Simulation summary

According to r2SCAN+D4, In2PAs [P3m1] has a calculated band gap of 0.59 eV. According to GGA-PBEsol, BaPbSn2O6 [P4/mmm] (at 15 GPa) has a calculated band gap of 2.10 eV. At the vdW-DF-C09 level, ordered Ba0.5Sr0.5TiO3 [Pm] (at 1.5 GPa) shows a calculated band gap of 1.85 eV. When Ba0.5Sr0.5TiO3 (alloy, Pm-3m) is measured, the optical gap is 3.96 eV (film). According to GGA-PBE, GeSi3O8 [C2/m] (+0.75% biaxial strain in the (010) plane) has a calculated band gap of 3.52 eV. At the PBE0@PBE level, cubic CaZrO3 [Pm-3m] shows a calculated band gap of 5.94 eV. According to DFT-LDA, Ga4Al3N4As3 [Cm] (cell parameters taken from Ga4Al3N4P3) has a calculated band gap of 0.00 eV. According to GGA-PBE, Cs2PbSnCl6 [P4/m] (-2% uniaxial deformation along [110]) has a calculated band gap of 1.62 eV. At the GGA-PBEsol level, AsGa3N4 [P3m1] (remark: doubtful: the gap is so narrow that the bands may be crossed or inverted) shows a calculated band gap of 0.08 eV. According to HSE06@PBE, ordered InP0.75As0.25 [Pm] has a calculated band gap of 1.04 eV. According to r2SCAN+SOC, a nanosheet of InScSe3 has a calculated band gap of 1.55 eV. At the RPBE level, ZrTiO4 [I-4m2] shows a calculated band gap of 2.20 eV. Experimentally, ZrTiO4 (alloy, Pbcn) has a band gap of 3.65 eV (diffuse reflectance at room temperature). According to DFT-LDA, SnMoSe4 [P21/m] (sheared by +1.5% between the [010] and [100] axes) has a calculated band gap of 0.00 eV. According to GGA-PBE, Ag3Cu2NiSn2 [Pm] (-2.25% isotropic strain within the (001) plane) has a calculated band gap of 0.00 eV. According to HSE03, α-tellurium dioxide [P41212] has a calculated band gap of 3.70 eV. Experiment gives it an optical gap of 3.5 eV. At the GGA-PBE level, NbTi5O12 [C2/m] (-2.4% biaxial strain in the (001) plane) shows a calculated band gap of 0.00 eV. At the DFT-LDA level, γ-TiCu (at 6 GPa) shows a calculated band gap of 0.00 eV. According to GW (G₀W₀@PBE), ordered Ga0.5Al0.5P0.5As0.5 [Pmm2] (-0.8% uniaxial deformation along [010]) has a calculated band gap of 1.71 eV. According to r2SCAN meta-GGA, ordered PbTi0.5Zr0.5O3 [Pmm2] has a calculated band gap of 2.77 eV. At the r2SCAN+rVV10 level, MoCrS6 [Pm] shows a calculated band gap of 0.19 eV. According to GGA-PBE, PtCo3SiS2 [R-3m] (at 10 GPa) has a calculated band gap of 0.00 eV. According to r2SCAN meta-GGA, Li3TaSe2Te2 [Cc] has a calculated band gap of 2.27 eV. At the GW (G₀W₀@PBEsol) level, 1T-HfSe2 [P-3m1] (+3% biaxial strain in the (0001) plane) shows a calculated band gap of 1.02 eV. Experimentally, unstrained HfSe2 (P-3m1) has a band gap of 1.13 eV. According to GGA-PBEsol, a nanosheet of ordered W0.5Mo0.5S2 (remark: doubtful: the gap is so narrow that the bands may be crossed or inverted) has a calculated band gap of 0.03 eV. According to r2SCAN meta-GGA, AlBP2 [P-6m2] has a calculated band gap of 0.00 eV. According to GGA-PBEsol, LaScSe3 [P3m1] has a calculated band gap of 1.32 eV. At the SCAN level, ordered Sn0.5Ge0.5Se [P4/mmm] shows a calculated band gap of 0.00 eV. According to HSE06 hybrid DFT, wurtzite cadmium telluride [P63mc] has a calculated band gap of 1.64 eV. In the lab, CdTe (P63mc) shows a band gap of 1.47 eV (film, UV-Vis absorption). At the GW (G₀W₀@PBEsol) level, In2GaAlN4 [Pm] shows a calculated band gap of 1.42 eV. According to rSCAN, rock-salt AlAs [Fm-3m] has a calculated band gap of 0.00 eV. In the lab, AlAs (F-43m) shows a band gap of 2.16 eV (298 K). At the GW (G₀W₀@PBE) level, ordered CsO3I0.5Br0.5 [Cm] shows a calculated band gap of 5.20 eV. At the rSCAN level, TaNbSe5 [Pmm2] shows a calculated band gap of 0.76 eV. At the DFT-LDA level, ordered In0.5Ga0.5P0.75As0.25 [R3m] (+2% uniaxial deformation along [0001]) (remark: doubtful: the gap is so narrow that the bands may be crossed or inverted) shows a calculated band gap of 0.10 eV.